Formula	Space group	Case	Theory	Remark	Result	experiment
Al₂NP	Amm2, no. 38	-	r2SCAN+D3(BJ)	-	computed band gap 0.00 eV	-
CrVO4-type iron(III) vanadate	-	-	PET-OMat-S (machine-learned potential)	-	volume per atom 12.4 Å³ per atom	volume 11.86 Å³/atom (diffraction)
YLuCl6	P-6	-	PBEsol	-	ΔE_f -2.29 eV per atom	-
MnCo₂O₅	C2/c, no. 15	-	PBE+U	-	highest spin moment of any atom 3.020 Bohr magnetons	-
MoS₂ (molybdenum(IV) sulfide)	-	atomically thin sheet, uniaxial ε = +1% along the shortest lattice translation	Stillinger-Weber (force field)	-	energy relative to the unstrained structure 0.846 meV/atom; in-plane uniaxial stress (+ tensile, − compressive) 0.960 N/m	-
YHF	F-43m	at 8 GPa	LDA	doubtful	frequency of the lowest Γ-point optical mode (negative values denote imaginary frequencies) 369.3 cm^-1	-
2H-SiGe	-	-	r2SCAN+rVV10	-	relative total energy (Imm2 phase taken as zero) 18.55 meV/atom	-
YTaO₄ (yttrium tantalate)	P4̄m2, no. 115	-	LDA	-	computed band gap 2.28 eV	YTaO4 (phase not stated): optical gap 5.1 eV (absorbance spectrum)
Ru₂NbTi	P4/mmm, no. 123	-	PBE	-	lattice parameter along the a axis 3.091 Å; cell length c 6.376 Å; crystallographic density D_x 9.347 g cm⁻³; mean NN distance 2.682 Å; minimum first-shell distance around Ru 2.658 Å; largest Ru–ligand distance in the first coordination shell 3.350 Å	-
NaAsSe2	R-3m	on the lattice of AgAsSe2	r2SCAN	-	computed band gap 0.93 eV	unstrained NaAsSe2 (gamma, monoclinic Pc): band gap 1.87 eV (powder, 300 K, diffuse reflectance)
W₂B (ditungsten boride)	I4/mcm, no. 140	(001) biaxial strain, ε_∥ = -3%, ε_⊥ = 0	PET-OMat-S (machine-learned potential)	-	energy relative to the unstrained structure 54.28 meV/atom; half-trace of the in-plane stress tensor (compression negative) -25.22 GPa	-
Hf₂SrBaO₆	Fm3̄m, no. 225	-	LAK	doubtful: it includes the strain energy of another functional's geometry	ΔE_f -3.75 eV per atom	-
AlInNSb	P3m1, no. 156	-	PBEsol	-	ΔE_f 0.01 eV per atom	-
BaSrTi₂O₆ (BST50)	I4mm, no. 107	[100] axis strained uniaxially by +2%	PBEsol	-	average electron effective mass 0.57 m0	-
Mg₃P₂ (magnesium phosphide)	Pn3̄m, no. 224	(111) in-plane biaxial strain of -1.5%	HSE06@PBE	-	computed minimum direct energy gap 1.804 eV	unstrained Mg3P2 (Ia-3): band gap 1.6 eV (approximate value)
Sn₂STe	P4/mmm, no. 123	-	r2SCAN	-	ΔE_f -0.24 eV per atom	-
CoGe₂ (cobalt digermanide)	Cmce, no. 64	[010] axis strained uniaxially by +0.5%	PET-MAD-S 1.6 (machine-learned potential)	-	volume per atom 14.1 Å³ per atom	-
TiZr₂HfS₈	P4̄m2, no. 115	-	PBEsol+U	-	computed minimum direct energy gap 0.606 eV	-
Hf₂GeSiO₈	I4̄, no. 82	(001) in-plane biaxial strain of +1.6%	HSE06@PBE	-	computed band gap 6.39 eV	-
PtFe₆Ge	P4/mmm, no. 123	[001] axis strained uniaxially by -0.8%	WC	-	total magnetic moment per atom 1.79 Bohr magnetons per atom	-
LiCl	Fm-3m	at 3 GPa	HSE06@PBE	-	computed band gap 8.19 eV	LiCl (rock salt, Fm-3m) at ambient pressure: band gap 9.4 eV (mostly low-temperature values)
rhombohedral LaFeO3	R-3c	spins ferromagnetic	WC	-	DOS within ~0.2 eV of E_F 0.528 states/eV per atom; DOS spin polarization near E_F -44.06 %; highest spin moment of any atom 3.094 Bohr magnetons	LaFeO3 (Pnma): ordered moment 3.77 μB (powder, for Fe, time-of-flight neutron diffraction)
InSc3O6	R-3	-	PBE	doubtful	hole conductivity effective mass (directional harmonic mean) 1.661 m0	-
AlGaInN₃	Cc, no. 9	(100) in-plane biaxial strain of -1.2%	HSE06@PBE	-	computed minimum direct energy gap 2.962 eV	-
CuMg	Pm-3m	-	PET-OMat-S (machine-learned potential)	without LO-TO splitting	highest optical phonon frequency at Γ 235 cm^-1	-
Ga₄ZnHgS₈	C2, no. 5	under 6 GPa	r2SCAN	-	hole conductivity effective mass (directional harmonic mean) 0.432 m0	-
TiLa₂CaO₆	P2₁/c, no. 14	-	PBEsol	-	ΔE_f -3.41 eV per atom	-
NbW2Mo	Pm	-	PBEsol	-	DOS within ~0.2 eV of E_F 0.426 states/eV per atom; average Fermi velocity 7.518 10⁵ m/s	-
Zn3Al2S6	R3	-	PBE	-	hole conductivity effective mass (directional harmonic mean) 1.224 m0	-
rutile NiF2	P42/mnm	+1.6% biaxial strain in the (001) plane, other dimensions held	HSE06	-	total magnetic moment per atom 0.00 Bohr magnetons per atom	-
FeCo	Pmm2, no. 25	-	rSCAN	-	ΔE_f -0.12 eV per atom	-
NbTaAl₂O₈	Cm, no. 8	-	PBE	-	minimum first-shell distance around Al 1.834 Å; largest Al–ligand distance in the first coordination shell 2.006 Å	-